[DFT-HSE06] tetragonal cesium tantalum nitride CsTaN₂ [I4̄2d, #122]: theoretical smallest direct gap = 3.288 eV; vs lab value: CsTaN2 (Fd-3m): band gap = 2.2 eV (powder, diffuse reflectance)
[HLE17] Bi2O2Se [I4/mmm], +4.5% shear strain between [001] and [110]: theoretical smallest direct gap = 1.709 eV